r2SCAN+rVV10 run on orthorhombic SrAu₂GeS₄ [I222] finished: calculated electronic band gap = 0.98 eV
HSE06 run on monoclinic Na₃H₃Se₂S [P2₁/m] finished: calculated electronic band gap = 3.78 eV
HSE06 run on RbAlGe2Te6 [P1] finished: calculated electronic band gap = 1.55 eV
DD-r2SCANH with spin-orbit coupling run on orthorhombic aluminum tantalum oxide (AlTaO₄) [Cmmm] finished: calculated electronic band gap = 4.45 eV
r2SCAN+D4 run on monoclinic Hg₂(OH)Cl [P2₁/m] finished: calculated electronic band gap = 2.52 eV
DD-r2SCANH with spin-orbit coupling run on rhombohedral cesium niobium rhenium oxide (Cs₂Nb₃ReO₁₂) [R3m] finished: calculated electronic band gap = 3.85 eV
HSE06 run on orthorhombic BiSeI [Pnma] finished: calculated electronic band gap = 2.17 eV; vs experiment: band gap = 1.29 eV (powder, diffuse reflectance)
r2SCAN run on CuGaGe2P4 [P-42m] finished: calculated electronic band gap = 0.20 eV